| crystal | symmetry | case | method | remark | result | experiment |
|---|---|---|---|---|---|---|
| ZrNbVGe₆ | P2 | - | r2SCAN | - | volumetric mass density 7.620 g/cc; mean nearest-neighbor separation 2.638 angstrom; cell length a 4.960 angstrom; lattice constant b 6.793 angstrom; c 4.988 angstrom; cell angle beta (conventional cell) 119.6 degrees | - |
| Ca₃RhIn₃Ge₂ | - | thin film exposing the (10-10) face, slab thickness of about 13 Å, indexed in the ordered cell, Ca atoms nearest the surface replaced with Ba | optPBE-vdW | - | electronic density of states near the Fermi level (within about 0.2 eV) 0.634 states/eV per atom | - |
| Pt3Al | I4/mcm | Li substituting for Al, 1 in 8 | r2SCAN | doubtful: the cell's symmetry or starting geometry may have kept it from a lower structure | electronic density of states near the Fermi level (within about 0.4 eV) 0.601 states/eV per atom | - |
| Sc₅O₂ | P-1 | neutral oxygen vacancy, 28-atom supercell | HISS | - | electronic density of states near the Fermi level (within about 0.4 eV) 0.694 states/eV per atom | - |
| ZrNb2Si2C5 | P3m1 | B substituting for Si (site 2 of 2), 1 in 8 | r2SCAN | - | electronic density of states near the Fermi level (within about 0.4 eV) 0.226 states/eV per atom | - |
| D03 Fe₃Ga | Fm-3m | - | PBEsol | - | electronic density of states near the Fermi level (within about 0.4 eV) 0.995 states/eV per atom; spin polarisation of the electronic states near the Fermi level -24.30 %; largest on-site spin moment 2.410 μB | ordered moment = 2.18 μB (for Fe, 298 K, site D) |
| BaScAuSe₃ | P2₁/m | - | PET-MAD-S 1.6 (machine-learned potential) | - | lowest zone-center optical phonon frequency (negative if imaginary) 27.95 1/cm | - |
| Ni₃Fe | P4/nmm | - | r2SCAN | - | magnetic moment per atom 1.2 μB per atom | Ni3Fe (Cu3Au type, Pm-3m): saturation moment per atom = 1.2 μB (0 K, ordered state) |
| Hf₂WIrO₈ | Cmm2 | neutral antisite tungsten on the hafnium sublattice (site 1 of 2), 24-atom supercell | HSE06 | doubtful: the run may have ended in a false, metastable or unconverged electronic or spin state | electronic density of states near the Fermi level (within about 0.4 eV) 0.280 states/eV per atom | - |
| Rb₂KOCl(110) slab | Cmcm | slab thickness = 3.9 Å | r2SCAN | - | IP 1.9 eV | - |
| CdHgSe2 | Cm | (010) surface, 8.7 Å film | HSE06 | - | computed band gap 1.6 eV | - |
| tetragonal SrTiO₃ | - | substitutional sodium on the strontium site, 1 out of 8 | HSE06 | - | computed widest band gap in the vicinity of the Fermi level 3.161 eV; computed highest occupied to lowest unoccupied eigenvalue gap 0.000 eV; largest on-site spin moment 0.060 μB | undoped SrTiO3 (perovskite, I4/mcm): band gap = 3.22 eV (single crystal, 8 K, photoluminescence) |